First-principles data

BaLiCuAs2 (P4/nmm) / HSE06 hybrid DFT / calculated band gap: 0.00 eV
tetragonal Rb2N3I (P4/mbm), substitutional Ge on the N site (Ge_N) (5-fold site), sublattice concentration 1/12 / r2SCAN meta-GGA / substitution energy E_sub: 2.49 eV
HfMoGe (P31m), W substituting for Hf, 1 in 9 / OFR2 / D(E) averaged from about 0.4 eV below to about 0.4 eV above EF: 0.806 states/eV per atom
triclinic NbMo3Se7Te (P1), substitutional W on the Mo site (W_Mo) (next to 5 Se and 1 Te), sublattice concentration 1/6 / r2SCAN+D3(BJ)-ATM (remark: doubtful: it includes the strain energy of another functional's geometry) / substitution energy E_sub: 0.44 eV
14H polytype of PbI2, 2D sheet, 1-layer / TASK / E_vac − E_CBM: 2.79 eV
Ti2NbP (Cmcm) / MACE-MPA-0 (machine-learned potential) / ΔEf: -0.83 eV per atom
Pt4PdNi5 (P4/mmm), (101) surface, 10.6 Å film / GGA-PBEsol / D(E) averaged from about 0.2 eV below to about 0.2 eV above EF: 1.559 states/eV per atom / spin polarization near EF: -51.77 % / largest on-site spin moment: 0.850 μ_B
Chevrel-phase LaMo6Se8, substitutional Br on the Se site (Br_Se) (4-fold site), sublattice concentration 1/16 / DFT-LDA / D(E) averaged from about 0.4 eV below to about 0.4 eV above EF: 0.312 states/eV per atom
monoclinic Sr5Zn6 (C2/m), substitutional Ga on the Zn site (Ga_Zn) (site 3 of 3), sublattice concentration 1/18 / GGA-PBEsol / substitution energy E_sub: -0.43 eV
trigonal SrAgCu2Sb2 (P-3m1), substitutional In on the Sb site (In_Sb), sublattice concentration 1/8 / vdW-DF2 (remark: doubtful: it includes the strain energy of another functional's geometry) / substitution energy E_sub: 0.32 eV
monoclinic SrCuNiF6 (C2), neutral interstitial Cu (Cu_i), cell size N_atoms = 27 / GGA-PBEsol / calculated width of the largest electronic gap close to EF: 0.800 eV / calculated occupied-unoccupied gap: 0.000 eV
hexagonal Mg3Ir2PtIn3(10-10) surface (P-62m), film thickness 13.2 Å / GGA-PBEsol / electron work function: 4.12 eV
YAgS2 (P3m1), (11-20) surface, 8.0 Å film / PET-OMat-S (machine-learned potential) / surface energy σ: 0.50 J/m²
trigonal Rh2Pd (P-3m1) / TASK / D(E) averaged from about 0.2 eV below to about 0.2 eV above EF: 1.556 states/eV per atom / average Fermi velocity: 3.784 10⁵ m/s
trigonal Zr2Pt3S5Se5 (P3m1), neutral Zr-site vacancy (V_Zr) (next to 6 S), 45-atom supercell, elemental reference states / rVV10 / formation energy E_f: 8.03 eV
orthorhombic TlOCl (Pmmn), 2D sheet, 1-layer / HSE06+D3 / E_vac − E_CBM: 6.11 eV
monoclinic Pd4Te3SeI8 (Cm) / r2SCAN+D3(BJ) / ΔEf: -0.43 eV per atom
rhombohedral CoCu5Sn6(11-20) surface (R-3), film thickness 3.5 Å / PET-OMat-S (machine-learned potential) / surface energy σ: 0.75 J/m²
orthorhombic Ga5As3Se3 (Pmm2), substitutional Hg on the Ga site (Hg_Ga) (next to 3 As and 1 Se), sublattice concentration 1/30 / PBEsol+D3 / calculated width of the largest electronic gap close to EF: 0.509 eV / calculated occupied-unoccupied gap: 0.000 eV; vs observed: undoped Ga2.5As1.5Se1.5 (alloy, sphalerite, F-43m): band gap = 1.6 eV (conductivity and Hall vs temperature)
cubic Cs2GeBr6(1 1 0) surface (Fm-3m), film thickness 7.5 Å / r2SCAN+SOC (remark: doubtful: it includes the strain energy of another functional's geometry) / surface energy σ: 0.11 J/m²
hexagonal ZrRhGa (P-62m) / r2SCAN meta-GGA (remark: doubtful: the cell's symmetry or starting geometry may have kept it from a lower structure) / lattice parameter a: 7.255 Å / cell length c: 3.330 Å; vs observed: a = 7.214, c = 3.367 Å (X-ray diffraction)
Mn3Ir (Pm-3m) / HSE06 hybrid DFT (remark: doubtful: it includes the strain energy of another functional's geometry) / ΔEf: 0.70 eV per atom
Ta2N (P-31m), (10-11) surface, 13.4 Å film / GGA-PBEsol / surface energy σ: 3.18 J/m²
YCuMnTe3 (Cmcm), Fe substituting for Mn, 1 in 6 / r2SCAN+rVV10 / lattice parameter a: 4.131 Å / b: 14.47 Å / cell length c: 11.31 Å / average nearest-neighbor distance at the 9-coordinate dopant site: 2.861 Å / change in cell volume per atom: -0.280 %